Calculations on gray tin (Sn) with vdW-DF3-opt2 (remark: without LO-TO splitting) yield a highest-frequency Γ mode without LO–TO splitting of 176 1/cm. In experiments on Sn (diamond cubic (alpha-Sn), Fd-3m), the highest zone-centre phonon is 198 cm⁻¹ (film, 300 K, Raman spectroscopy).

Calculations on potassium niobium oxide (KNb₃O₈) (Cmcm) with r²SCAN0 (remark: without LO-TO splitting) yield a highest-frequency Γ mode without LO–TO splitting of 1042 1/cm.

With r2SCAN, we obtain for B1 KBr (remark: without LO-TO splitting) a highest-frequency Γ mode without LO–TO splitting of 116 1/cm. Experiment gives KBr (Fm-3m) a highest zone-centre phonon of 115 cm⁻¹ (film, far-infrared transmission).

Calculations on CsCl-type CsBr (Pm-3m) with vdW-DF2 (remark: without LO-TO splitting) yield a highest-frequency Γ mode without LO–TO splitting of 68 1/cm. Experiment gives it a highest zone-centre phonon of 76.39 cm⁻¹ (measured phonon dispersion).

Calculations on monoclinic GaTe (C2/m) with PBE+D3 (remark: without LO-TO splitting) yield a highest-frequency Γ mode without LO–TO splitting of 277 1/cm. In the lab, it shows a highest zone-centre phonon of 283 cm⁻¹ (monoclinic layered, single crystal, 300 K, micro-Raman).

With PET-OMat, harmonic, on a structure that the potential relaxed and DFT didn't, we obtain for Cs2AgBiBr6 (Fm-3m) (remark: without LO-TO splitting) a highest-frequency Γ mode without LO–TO splitting of 163 1/cm. When it is measured, the highest zone-centre phonon is 175 cm⁻¹ (single crystal, Raman spectroscopy at 532 nm).

Calculations on scheelite-type CaMoO₄ (I4₁/a) with r²SCAN+D4 (remark: without LO-TO splitting) yield a highest-frequency Γ mode without LO–TO splitting of 898 1/cm. When it is measured, the highest zone-centre phonon is 877 cm⁻¹ (Raman spectroscopy).

With r²SCAN+D4, we obtain for lithium fluoride (LiF) (remark: without LO-TO splitting) a highest-frequency Γ mode without LO–TO splitting of 325 1/cm. Experimentally, it has a highest zone-centre phonon of 305.2 cm⁻¹.

Calculations on alpha-Na₃SbS₄ with vdW-DF-cx (remark: without LO-TO splitting) yield a highest-frequency Γ mode without LO–TO splitting of 375 1/cm.

Calculations on WOCl₄ (I4) with r²SCAN+D4 (remark: without LO-TO splitting) yield a highest-frequency Γ mode without LO–TO splitting of 827 1/cm.

With BLYP, we obtain for titanium aluminum carbide (Ti₃AlC₂) (P6₃/mmc) (remark: without LO-TO splitting) a highest-frequency Γ mode without LO–TO splitting of 628 1/cm. In experiments on it, the highest zone-centre phonon is 663 cm⁻¹ (by Raman scattering).

With OFR2, we obtain for aluminum antimonide (AlSb) (remark: without LO-TO splitting) a highest-frequency Γ mode without LO–TO splitting of 316 1/cm. Experiment gives it a highest zone-centre phonon of 319 cm⁻¹ (infrared reststrahlen reflectivity).

With LAK, we obtain for delafossite CuCrO₂ (remark: without LO-TO splitting) a highest-frequency Γ mode without LO–TO splitting of 685 1/cm. Experiment gives it a highest zone-centre phonon of 702.7 cm⁻¹ (3-layer polytype, powder, Raman).

Calculations on B1 MgS with RPBE (remark: without LO-TO splitting) yield a highest-frequency Γ mode without LO–TO splitting of 210 1/cm. As measured, it has a highest zone-centre phonon of 240 cm⁻¹ (infrared spectroscopy).

With RPBE, we obtain for yttrium vanadium oxide (YVO₄) (I4₁/amd) (remark: without LO-TO splitting) a highest-frequency Γ mode without LO–TO splitting of 857 1/cm. As measured, it has a highest zone-centre phonon of 890 cm⁻¹ (spontaneous Raman).

With PET-OMat, harmonic, on a structure that the potential relaxed and DFT didn't, we obtain for double perovskite Cs₂NaFeCl₆ (Fm3̄m) (remark: without LO-TO splitting) a highest-frequency Γ mode without LO–TO splitting of 294 1/cm. Measurements on it find a highest zone-centre phonon of 299.7 cm⁻¹ (single crystal, 110 K, polarised Raman scattering).